Computed values

r2SCAN with independent particles and HSE06's gap gives cubic Cs2KMoF6 in Fm-3m (gap: HSE06, wavelength: 589, thickness: 500) an electronic contribution to the relative permittivity at the independent-particle level of 2.33. r2SCAN+U+rVV10 predicts that monoclinic Mn(OH)3 (manganic hydroxide) in Cc has a highest magnetic moment on any atom of 3.40 μB and a saturation magnetisation μ_0M_s of 0.90 T. HSE06 hybrid DFT predicts that monoclinic Ca2MgSi2O7 (dicalcium magnesium disilicate) in P21/c has an average volume per atom of 12.6 Å³/atom. Experimentally, Ca2MgSi2O7 (P-421m) has a volume of 12.93 Å³/atom (diffraction). r2SCAN meta-GGA gives RbHfCl3 in P63/mmc a highest magnetic moment on any atom of 0.34 μB, a saturation magnetisation μ_0M_s of 0.00 T, a magnitude of the spin polarization at the Fermi level of 0.0 % and a FM stabilisation energy against the most favourable competing order of -33 meV per magnetic atom. r2SCAN+U gives tetragonal Sr4MnSnO8 in P4/mmm a heat of formation of -2.70 eV per atom. r2SCAN+rVV10 gives monoclinic AgFeCl6 in P2/m a magnetic moment of 0.00 Bohr magnetons per atom. r2SCAN+U gives orthorhombic FeGaSb2O8 in Pmmm a ρ of 6.28 g/cc. r2SCAN meta-GGA predicts that Sc2NiIn2Sn4 in Cmmm has a heat of formation of -0.38 eV per atom.